Calculated properties

We ran DFT-HSE06 on CsInI2 in Amm2 and found that its computed smallest direct gap is 3.46 eV.
When LiMgPtP in F-43m is calculated with DFT-PBE, the atomic volume is 14.6 Å³ per atom.
When CaUO3 in Pnma is calculated with DFT-HSE06, the computed bandgap energy is 2.50 eV.
When Eu2Ge2O7 in C2/m is calculated with DFT-r2SCAN, the atomic volume is 14.7 Å³ per atom.
We ran r²SCAN+D4 on N$_2$S$_3$Br in P$\bar{1}$ and found that its net magnetization is 0.00 Bohr magnetons per atom.
When the iron chromium oxide Fe$_3$Cr$_3$O$_8$ in C2/m is calculated with r²SCAN+U, the net magnetization is 0.00 Bohr magnetons per atom.
When the potassium gallium selenide KGaSe$_2$ in I4/mcm (nonmagnetic calculation) is calculated with DFT-PBE, the mass density is 4.02 g/cm^3 and the energy of cohesion is 3.12 eV per atom.
When Si$_3$As$_4$ in P$\bar{4}$3m is calculated with DFT-r2SCAN, the energy above the convex hull of competing phases is 68 meV per atom.
In the lab, CaTiO3 (Pnma) shows a formation enthalpy of -1660.6 kJ/mol (298 K). We ran DFT-r2SCAN on the calcium titanium oxide CaTiO$_3$ in R$\bar{3}$c and found that its enthalpy of formation is -3.45 eV per atom.
We ran r²SCAN+rVV10 on the cesium zinc sulfide Cs$_2$Zn$_3$S$_4$ in C222 and found that its atomic volume is 24.9 Å³ per atom.
When the potassium titanium telluride K$_6$TiTe$_4$ in P4$_2$/nmc is calculated with DFT-r2SCAN, the enthalpy of formation is -1.06 eV per atom.
When the manganese titanium oxide MnTiO$_4$ in I4$_1$md is calculated with DFT-r2SCAN, the mass density is 4.71 g/cm^3, the energy above the convex hull of competing phases is 27 meV per atom and the energy of cohesion is 5.85 eV per atom.
When H$_5$S$_7$O$_{12}$N$_3$ in P1 is calculated with r²SCAN+D4, the mass density is 1.89 g/cm^3 and the energy above the convex hull of competing phases is 123 meV per atom.
We ran DFT-r2SCAN on intermetallic LaRhZn$_2$ in R$\bar{3}$m (nonmagnetic calculation) and found that its atomic volume is 18.7 Å³ per atom.
We ran G₀W₀@r²SCAN on intermetallic K$_3$Au$_3$Bi$_2$ in R$\bar{3}$m (start: r²SCAN) and found that its minimum direct gap minus fundamental gap from G0W0 on top of r2SCAN is 0.00 eV.
We ran r²SCAN+D4 on MoOCl$_4$ in P$\bar{1}$ and found that its mass density is 2.91 g/cm^3 and its energy above the convex hull of competing phases is -26 meV per atom.
When the iron niobium vanadium oxide FeNbV$_2$O$_8$ in P2/m (double counting: following, kelvin: 600) is calculated with PBEsol+DMFT at 600 K, the proportion of states on the magnetic ions at that gap's poorer edge is 63 %.
We ran DFT-r2SCAN on Ni5SnSi4 in Cmc21 and found that its atomic volume is 13.2 Å³ per atom.
In experiments on RbAuBr4 (P21/c), the volume is 33.87 Å³/atom (diffraction). We ran DFT-PBE on RbAuBr4 in C2/c and found that its atomic volume is 37.7 Å³ per atom.
When the silver tungsten fluoride AgWF7 in R3 is calculated with r²SCAN+rVV10, the net magnetization is 0.00 Bohr magnetons per atom.
When intermetallic VMnNi$_6$ in P4/mmm is calculated with r²SCAN+rVV10, the net magnetization is 0.62 Bohr magnetons per atom.
We ran r²SCAN+rVV10 on the rubidium palladium boride RbPd$_4$B$_2$ in Cmmm and found that its enthalpy of formation is -0.04 eV per atom.
When UAsP in P4/nmm is calculated with r²SCAN+rVV10, the atomic volume is 20.3 Å³ per atom.
We ran DFT-r2SCAN on intermetallic FeCo$_4$ in P6$_3$/mmc and found that its enthalpy of formation is 0.02 eV per atom.
We ran AFQMC on cohesion (with the RPA's size correction) on LiBO$_2$ in Cmc2$_1$ and found that its AFQMC atomization energy per atom is 5.88 eV per atom and its proportion of the cohesion energy arising from correlation effects is 27 %.
In experiments on Pt2Al3 (phase not stated), the density is 9.862 g/cm³ (phase stable below 1794 K, X-ray). We ran DFT-PBE on intermetallic Pt$_2$Al$_3$ in P$\bar{3}$m1 and found that its mass density is 9.60 g/cm^3, its energy above the convex hull of competing phases is -41 meV per atom, its energy of cohesion is 5.26 eV per atom and its DOS(E$_F$) is 0.18 per eV per atom.
We ran DFT-r2SCAN on Tl2Ba2Ca2Cu3O10 in I4/mmm and found that its net magnetization is 0.00 Bohr magnetons per atom.
We ran the learned potential PET-MAD, at its own relaxed structure and not DFT's on intermetallic La$_2$Cu$_2$BeGa$_3$ in Amm2 and found that its MLIP-relaxed volume is 19.46 Å³ per atom, its MLFF-predicted E$_{form}$ after MLFF relaxation is -0.447 eV per atom and its machine-learned force field energy above the hull of competing phases at MLFF-optimised geometries is 76 meV per atom.
We ran PBEsol, Reuss's bound at 300 K on In2Ti3TeO12 in C2 and found that its bulk modulus in the Reuss approximation at 300 K calculated with the PBEsol functional is 154 GPa.
When the cesium aluminum fluoride Cs$_4$Al$_3$F$_{13}$ in P4/mmm is calculated with DFT-r2SCAN, the atomic volume is 15.9 Å³ per atom.
When the tantalum nickel phosphide TaNiP in Pnma is calculated with DFT-r2SCAN, the mass density is 11.76 g/cm^3, the energy of cohesion is 6.14 eV per atom and the DOS(E$_F$) is 0.134 per eV per atom.
In the lab, SbSeI (Pnma) shows a formation enthalpy of -77.31 kJ/mol (powder, 298 K, electromotive force). When SbSeI in Pnma is calculated with r²SCAN+rVV10, the enthalpy of formation is -0.37 eV per atom.